First-principles data

Task: estimate the EAM (force field) result for Fe3Pd (space group P-6m2) (remark: without LO-TO splitting).
Answer: highest zone-center phonon frequency 252 cm⁻¹

Q: What does PBEsol give for TiO2-II (space group Pbcn) (remark: without LO-TO splitting)?
A: The highest zone-center phonon frequency is 804 cm⁻¹.
When TiO2 (P42/mnm) is measured, the highest zone-centre phonon is 828 cm⁻¹ (300 K, polarised Raman).

Q: What does r²SCAN give for WGeSi (space group I4mm) (at 6 GPa) (remark: without LO-TO splitting)?
A: The highest zone-center phonon frequency is 389 cm⁻¹.

Q: What does PET-OMat-S (machine-learned potential) give for Se4 Ti1 Zr1 (space group P2/c, No. 13) (remark: without LO-TO splitting)?
A: The highest zone-center phonon frequency is 273 cm⁻¹.

Task: estimate the PET-OMat-S (machine-learned potential) result for Cu1 Ga1 Pt1 (space group F-43m, No. 216) (remark: without LO-TO splitting).
Answer: highest zone-center phonon frequency 220 cm⁻¹

Task: estimate the PBEsol result for MgSc2S4 thiospinel (relaxed from I-42d) (remark: without LO-TO splitting).
Answer: highest zone-center phonon frequency 364 cm⁻¹

Task: estimate the LDA result for Ge1 Pt2 Si1 Ti2 (space group P-4m2, No. 115) ((001) plane strained biaxially by +1.5%) (remark: without LO-TO splitting).
Answer: highest zone-center phonon frequency 350 cm⁻¹

Task: estimate the LDA result for Pb3 S4 Sn1 (space group Cmmm, No. 65) (under 6 GPa pressure) (remark: without LO-TO splitting).
Answer: highest zone-center phonon frequency 274 cm⁻¹

Q: What does PBE give for Ca1 H4 Mg1 (space group P21/m, No. 11) ((010)-plane biaxial strain: -2.25%, cell clamped out of plane) (remark: without LO-TO splitting)?
A: The highest zone-center phonon frequency is 1422 cm⁻¹.

Task: estimate the PBEsol result for In1 Li1 O2 (space group P63/mmc, No. 194) (remark: without LO-TO splitting).
Answer: highest zone-center phonon frequency 910 cm⁻¹

Task: estimate the PET-OMat-S (machine-learned potential) result for CsCl-type TiRu (remark: without LO-TO splitting).
Answer: highest zone-center phonon frequency 214 cm⁻¹

Q: What does rigid-ion Morse (force field) give for TiSiO4 (space group P2) (remark: without LO-TO splitting)?
A: The highest zone-center phonon frequency is 1028 cm⁻¹.

Q: What does LDA give for CuAu-I AlGaAs2 (remark: without LO-TO splitting)?
A: The highest zone-center phonon frequency is 376 cm⁻¹.

Task: estimate the WC result for Br1 I2 Rb3 (space group P-3m1, No. 164) (remark: without LO-TO splitting).
Answer: highest zone-center phonon frequency 100 cm⁻¹

Q: What does SevenNet-l3i5 (machine-learned potential) give for Li4 O1 S3 Zr1 (space group Cmc21, No. 36) (remark: without LO-TO splitting)?
A: The highest zone-center phonon frequency is 651 cm⁻¹.

Q: What does PET-OMAD-S (machine-learned potential) give for Cs2 I6 Li1 Sb1 (space group Fm-3m, No. 225) (under 1.5 GPa pressure) (remark: without LO-TO splitting)?
A: The highest zone-center phonon frequency is 250 cm⁻¹.

Q: What does GFN1-xTB (tight binding) give for As1 In2 P1 (space group P-4m2, No. 115) (uniaxial [001] strain of +2%) (remark: without LO-TO splitting)?
A: The highest zone-center phonon frequency is 324 cm⁻¹.

Task: estimate the r²SCAN result for cubic SrHfO3 (space group Pm-3m) (remark: without LO-TO splitting).
Answer: highest zone-center phonon frequency 590 cm⁻¹

Q: What does Tersoff (force field) give for Ge1 Si3 (space group P-6m2, No. 187) ((11-20) plane strained biaxially by +1.5%) (remark: without LO-TO splitting)?
A: The highest zone-center phonon frequency is 512 cm⁻¹.
When Si0.75Ge0.25 (diamond-type random alloy, Fd-3m) is measured, the highest zone-centre phonon is 502 cm⁻¹ (film, 300 K, Raman scattering).

Q: What does PBEsol give for δ′-NbN (space group P63/mmc, No. 194) (remark: without LO-TO splitting)?
A: The highest zone-center phonon frequency is 661 cm⁻¹.

Task: estimate the PET-MAD-S 1.6 (machine-learned potential) result for B1 CaTe (uniaxial [001] strain of -2%) (remark: without LO-TO splitting).
Answer: highest zone-center phonon frequency 182 cm⁻¹

Q: What does r²SCAN give for O4 Pa1 Y1 (space group I41/amd, No. 141) ((001) plane strained biaxially by +1.5%) (remark: without LO-TO splitting)?
A: The highest zone-center phonon frequency is 653 cm⁻¹.

Task: estimate the PBEsol result for Sr2HfNbO6 (space group P4/mmm) (remark: without LO-TO splitting).
Answer: highest zone-center phonon frequency 793 cm⁻¹

Task: estimate the PET-OMAD-S (machine-learned potential) result for Au2 Cd3 Ni3 (space group Pmmm, No. 47) ((001) plane strained biaxially by +1.6%) (remark: without LO-TO splitting).
Answer: highest zone-center phonon frequency 203 cm⁻¹